Calculated properties

compound; system; lab value; method; calculated VBM–CBM gap [eV]
C54-TiSi2; -1% biaxial strain in the (001) plane; unstrained TiSi2 (Fddd): band gap = 0 eV (a metal, no gap); PW91; 0.00